* SrCu (P63/mmc): optB86b-vdW ΔH_f -0.12 eV per atom
* rhombohedral Sc4C2S (R-3m): r2SCAN+rVV10 (remark: the magnetic order is undecided) largest atom-resolved magnetic moment 0.04 μB, magnetic polarization J 0.04 T, absolute spin polarisation at the Fermi level 42 %
* monoclinic AgMg2InSe4 (Cm): HSE calculated E_gap 1.13 eV
* orthorhombic Ta5Au (Cmmm): GGA-PBEsol magnetic moment per atom 0.00 μB per atom
* tetragonal LaMg4Pd2 (P42/mnm), (100) facet, slab: large: r²SCAN r²SCAN adsorption energy of CO -1.771 eV
* cubic AgAuZn2 (Fm-3m): r²SCAN ΔH_f -0.16 eV per atom
* CuNbTe2 (Pm), no spin: r2SCAN+rVV10 ΔH_f -0.30 eV per atom
* Sc2Pd3Sn (P-3m1), (11-20) surface: r²SCAN (remark: on (11−20), next to Pd and Sc) r2SCAN dissociative adsorption energy of CH4 (adjacent fragments) -0.32 eV
* orthorhombic Y3Cu11 (Immm), (123) facet: r²SCAN E_surf 1.31 J/m2
* hexagonal SrHf3N4 (P63/mmc), (0001) facet: RPBE H adsorption energy (RPBE) -0.47 eV, S adsorption energy (RPBE) -2.28 eV, difference in energy of adsorption (H minus S) at the GGA-RPBE level 1.81 eV
* tetragonal LaIr2Ge2 (P4/nmm): r2SCAN+rVV10 magnetic moment per atom 0.00 μB per atom
* CaAg2Te2 (P-3m1): HSE06 with spin-orbit coupling where it matters, averaged at 300 K, over all directions average hole effective mass (HSE06) 0.38 m₀
* cubic MgZn3S4 (P-43m): r2SCAN+rVV10 mass per unit volume 3.60 g/cm^3, formation energy ΔE_cp relative to the most competing phases 27 meV/atom, E_coh 3.52 eV per atom
* rhombohedral Sr6CaHf(BO3)6 (R-3): HSE calculated E_gap 6.46 eV
* tetragonal Fe5Al4Si (P4/mmm): r²SCAN volume per atom 12.0 Å³ per atom
* cubic Sc4C3 (I-43d): the study of doping limits (r2SCAN, against HSE06's band edges) depth of the n-type pinning level below the bottom of the conduction band -0.26 eV, p-type pinning level E_pin − E_VBM -0.43 eV, larger of the n-type and p-type doping limits -0.26 eV
* orthorhombic Zr4SiN2 (Cmcm), F_i: GGA-PBEsol binding energy for single-F insertion 2.49 eV, excess volume of the cell with one added F atom over the pristine cell 7.6 Å^3, total magnetic moment of the cell with one extra F atom relative to the pristine cell 0.00 μB
* triclinic SrGeO3 (strontium metagermanate) (P-1): HSE volume per atom 15.3 Å³ per atom; vs lab value: SrGeO3 (C2/c): volume 15.91 Å³/atom (293 K, diffraction)
* tetragonal Ag2HgSnTe4 (I-42m), neutral V_Ag, Ag-rich: r2SCAN+rVV10 formation enthalpy 0.41 eV
* β-NaFeO2-type lithium indium sulfide: r2SCAN+rVV10 mass per unit volume 3.42 g/cm^3, formation energy ΔE_cp relative to the most competing phases -47 meV/atom, E_coh 3.73 eV per atom; vs lab value: density 3.44 g/cm³ (single crystal, annealed, rose-coloured)
* trigonal Li3HoP2 (P-3m1): r²SCAN (remark: 4f levels left out) calculated E_gap 0.53 eV
* monoclinic GaSiO3 (C2/c): r²SCAN K_0 131 GPa
* 2H-MoSe2 (P63/mmc), (0001) surface: r2SCAN+rVV10 E_surf 0.19 J/m2
* rhombohedral Fe6AlGe (R-3m), (11-26) facet: r²SCAN E_surf 2.11 J/m2
* monoclinic ScVO4 (scandium orthovanadate) (P2/c): DD-RSH-CAM calculated E_gap 4.20 eV; vs lab value: ScVO4 (I41/amd): optical gap 3.49 eV (77 K, lowest band of the luminescence excitation spectrum)
* scheelite-type SrMoO4 (I41/a): HSE calculated minimum vertical gap between the valence and conduction bands 5.41 eV, calculated electronic band gap E_g with SOC included 5.41 eV, mass per unit volume 4.65 g/cm^3, formation energy ΔE_cp relative to the most competing phases -267 meV/atom; vs lab value: density 4.662 g/cm³ (scheelite)
* YBiV2O8 (I-4m2): DD-r2SCANH with spin-orbit coupling difference between the lowest direct and fundamental band gaps (E_dir − E_g) in DD-r2SCANH 0.14 eV
* rhombohedral BiSc3O6 (R-3): r²SCAN depth of the hole polaron level 1.55 eV, E_ST(h⁺) 0.625 eV
* orthorhombic Ti3Ru (Immm), (012) facet: LDA work function Φ 3.88 eV
* GaAl4Sb5 (Imm2): HSE valence band complexity factor N_v*K* from HSE06 1.7, smallest eigenvalue of the HSE06 hole effective mass tensor 0.35 m₀, maximum effective mass of holes over all directions with the HSE06 hybrid functional 0.38 m₀, smallest HSE06-calculated vertical energy distance from the hole band to the next band near the VB edge 0.01 eV, assured HSE06 complexity factor for holes 1.7, assured DOS mass m_d* for holes from HSE06 0.51 m₀
* PmAg2Cd (Fm-3m), (110) surface: r²SCAN work function Φ 3.27 eV
* Y4BBr5 (C2/m): r2SCAN+rVV10 magnetic moment per atom 0.00 μB per atom